compound	symmetry	system	lab value	method	remark	result
Ta4CuGa	I422	-	-	MS2	-	density of states within about 0.2 eV of the Fermi level 0.657 states/eV per atom
NaGaSbH	No. 156	-	-	DFT (PBEsol)	doubtful	static dielectric constant 17
yttrium germanide (YGe2)	No. 70	-	YGe2 (phase not stated): band gap 0 eV (a metal, no gap)	hybrid DFT (HSE06)	-	calculated band gap 0.0 eV
Sr2MgSe3	Immm	-	-	DFT (r2SCAN)	-	lattice constant a 4.217 Å; lattice constant b 6.139 Å; lattice constant c 12.74 Å; density 4.396 g/cm³; mean distance to the nearest neighbour 2.919 Å; mean distance from Sr to its 6 nearest neighbours 3.079 Å
Nb-Rh compound Nb3Rh	No. 223	-	band gap 0 eV (a metal, no gap)	HSE03+SOC	-	calculated band gap 0.0 eV
Mg-Ti-Cu compound Mg2TiCu	No. 139	-	-	PET-OMat-S (machine-learned potential)	without LO-TO splitting	highest zone-center phonon 280 cm⁻¹
Tl2ZrCl4IBr	No. 8	-	-	PET-OMAD-S (machine-learned potential)	-	formation energy -1.4 eV per atom
Ga2Al2Te3Se3	Cm	-	-	vdW-DF3-opt2	-	hole mass (harmonic mean over directions) 0.331 m_e
Hf-Zr-Cu compound HfZrCu	No. 129	-	-	DFT (PBEsol)	without LO-TO splitting	highest zone-center phonon 208 cm⁻¹
rock-salt strontia	-	at p = 16 GPa	SrO (Fm-3m) at ambient pressure: electron mass 0.77 m_e (polaron, Hall mobility)	DFT (PBEsol)	-	electron effective mass 0.46 electron masses
La-Ir-Ag compound La2IrAg	No. 11	-	-	DFT (PBEsol)	-	volume 26 Å³ per atom
strontium platinum gold nitride (Sr2PtAuN)	No. 123	-	-	DFT (PBEsol)	-	phonon-limited resistivity at 300 K 10 μΩ cm
Mn-Pb compound Mn3Pb	No. 63	-	-	SevenNet-0 (machine-learned potential)	-	bulk modulus 66 GPa
Ca-Ni-Au compound CaNiAu	No. 74	-	-	hybrid DFT (HSE06)	-	calculated band gap 0.0 eV
Sc3C2	R-3m	-	-	HISS	-	density of states within about 0.2 eV of the Fermi level 0.187 states/eV per atom
SrZrN2	R-3m	-	-	PET-MAD-S 1.6 (machine-learned potential)	-	mean lattice thermal conductivity at 300 K 6.881 W/(m K); lattice thermal conductivity across the c axis at 300 K 7.095 W/(m K); lattice thermal conductivity along the c axis at 300 K 6.454 W/(m K); mean lattice thermal conductivity at 300 K with a single isotope of each element 6.941 W/(m K)
Lu2YAlO6	R-3	-	-	HSE06+BSE	-	refractive index at 589 nm with excitons 2.067
Ca2Pt3Cu	R-3m	-	-	DFT (PBEsol)	-	lowest optical phonon at the zone centre (negative if imaginary) 69.48 cm⁻¹; resistivity from phonons at 300 K (in the basal plane) 20.64 μΩ cm; resistivity from phonons at 300 K (along c) 19.09 μΩ cm; electron-phonon coupling constant λ 0.301; electrons' mean free path at 300 K 7.823 nm
CuGe2As3	No. 9	at the lattice parameters of CuSn2As3	-	PET-MAD-S 1.6 (machine-learned potential)	without LO-TO splitting	highest zone-center phonon 232 cm⁻¹
AlSiP	No. 156	-	-	DFT (r2SCAN)	without LO-TO splitting	highest zone-center phonon 500 cm⁻¹
LaYTa2O8	P2	+1.2% biaxial strain in the (001) plane	-	DFT (PBEsol)	without LO-TO splitting	highest zone-center phonon 779 cm⁻¹
Mo-Rh compound MoRh	No. 123	-	-	HISS	without LO-TO splitting	highest zone-center phonon 207 cm⁻¹
lithium zirconium rhodium germanide (LiZrRhGe)	No. 216	-	-	DFT (PBEsol)	-	bulk modulus 149 GPa
calcium manganese oxide (Ca2MnO3)	No. 164	-	-	DFT (r2SCAN)	-	lattice constant a 3.316 Å; lattice constant c 8.009 Å; density 3.987 g/cm³; mean distance to the nearest neighbour 2.318 Å
SnCSi6	No. 8	-	-	PET-OMAD-S (machine-learned potential)	-	bulk modulus 90 GPa
CaRhZn5	P4/mmm	-	-	hybrid DFT (HSE06)	-	lowest optical phonon at the zone centre (negative if imaginary) -35.21 cm⁻¹
AlGeO3	No. 162	-	-	G0W0+BSE	-	refractive index at 589 nm with excitons 1.819
AgHgPO4	No. 7	-	-	SevenNet-l3i5+D3(BJ) (machine-learned potential)	doubtful: it relaxed to a cell whose proportions differ from the given one's by over 8%; without LO-TO splitting	highest zone-center phonon 969 cm⁻¹
Au2InAlS2Se2	C2	-3% biaxial strain in the (010) plane, other dimensions held	-	DFT (r2SCAN)	-	energy relative to the unstrained cell 15.48 meV/atom; mean in-plane stress, positive in tension -3.514 GPa
Ga3AlP2Sb2	P3m1	-	-	DFT (PBEsol)	-	lowest optical phonon at the zone centre (negative if imaginary) 35.33 cm⁻¹
vanadium molybdenum germanide (VMo5Ge2)	No. 115	at the lattice parameters of TiMo5Ge2	-	DFT (PBEsol)	-	resistivity from phonons at 300 K (in the basal plane) 21.61 μΩ cm; resistivity from phonons at 300 K (along c) 23.02 μΩ cm; electron-phonon coupling constant λ 0.487; electrons' mean free path at 300 K 5.067 nm
hcp Ru	P63/mmc	-1.5% uniaxial strain along [0001]	-	DFT (r2SCAN)	-	lowest optical phonon at the zone centre (negative if imaginary) 204.1 cm⁻¹